- Bi1 Nb2 Ni1 (P2₁/m): r2SCAN shortest distance from Ni to its first shell of neighbours 2.571 Å, longest distance from Ni to its first shell of neighbours 2.649 Å
- Ir1 Mg2 O6 Zn1 (R3), applied [112̄0]–[0001] shear of +3%: r2SCAN mean distance to the nearest neighbour 1.961 Å, shortest distance from Ir to its first shell of neighbours 1.926 Å, longest distance from Ir to its first shell of neighbours 1.973 Å
- Bi1 Br1 Ca1 Se2 (C2/m), biaxially strained by +0.75% in the (001) plane: r2SCAN hole mass (harmonic mean over directions) 1.948 m_e, energy relative to the unstrained cell 0.615 meV/atom, mean in-plane stress, positive in tension 0.475 GPa
- Ag2 O7 Te2 (Imma), biaxially strained by +1.5% in the (001) plane: PBEsol (remark: doubtful: the average over energy may be far from the value at the Fermi level itself, and can even change the other way) density of states within about 0.4 eV of the Fermi level 0.326 states/eV per atom
- InBi (P4/nmm), +0.8% biaxial strain in the (110) plane: r2SCAN volume 31.8 Å³ per atom [measured: unstrained InBi (P4/nmm): volume 29.88 Å³/atom (diffraction)]
- Ca2 Sc3 Se6 (C2/m), same cell size and shape as Ca₂Sc₃S₆: v2-sregTM density of states within about 0.4 eV of the Fermi level 0.270 states/eV per atom
- NiInGaTe4 (I-4): PBEsol volume 28.8 Å³ per atom
- Ba2Cu3O5 (Cmmm): PET-OMat-S (machine-learned potential) volume 15.5 Å³ per atom
- As2 Ba2 Cd1 (Ibam), applied [001]–[010] shear of +4.5%: GLLB-SC calculated band gap 1.71 eV
- C1 Hf2 N1 (C2/m), at p = 3 GPa: r2SCAN volume 11.8 Å³ per atom
- CrHgO2 (R-3m), spins up-down-up-down: PBEsol net magnetic moment 0.00 μB per atom
- Ag2 F6 Mn1 (C2/m): PBEsol (remark: doubtful) hole mass (harmonic mean over directions) 3.841 m_e
- Si6 V1 W2 (Immm): LDA density of states within about 0.2 eV of the Fermi level 0.307 states/eV per atom
- C4H7BrINTe2 (Cc), at 9 GPa: LDA hole mass (harmonic mean over directions) 1.455 m_e
- Cu2 Pd1 Si1 (I4̄m2): PET-OMat-S (machine-learned potential) volume 12.8 Å³ per atom
- SnAs4Se7 (P-3m1): rev-vdW-DF2 volume 23.6 Å³ per atom
- Cl4 Sb4 Se3 Te1 (P3m1), same cell size and shape as Sb₄TeSe₃Br₄: HSE06+D3 mean distance to the nearest neighbour 2.662 Å, mean distance from the Cl site to its 3 nearest neighbours 2.919 Å
- Au6 Hf3 Ti1 (Amm2): PET-OMat-S (machine-learned potential) formation energy -0.50 eV per atom
- Au6 Gd1 Si2 (P4/mmm): HSE06 calculated band gap 0.00 eV
- Cu1 F6 Sr2 (Cmce), ε_[100] = -1%, uniaxial: PBEsol net magnetic moment 0.11 μB per atom
- Au2 In1 Pd7 Sn2 (Cm): SCAN+rVV10 (remark: doubtful: it includes the strain energy of another functional's geometry) formation energy -0.34 eV per atom
- Au2 La1 Zn2 (I4/mmm): HSE06 calculated band gap 0.00 eV
- Pb2Zn2SeTe3 (P-4m2): r2SCAN (remark: doubtful: the gap is so narrow that the bands may be inverted) mean electron effective mass 0.88 electron masses
- C4 Ta1 Ti1 V2 (C2/m): PET-OMat-S (machine-learned potential) shear modulus (Hill average) 176.7 GPa, Young's modulus (Hill average) 437.4 GPa, Poisson's ratio (Hill average) 0.238, longitudinal speed of sound in a polycrystal 8.034 km/s, transverse speed of sound in a polycrystal 4.711 km/s, elastic Debye temperature 724.8 K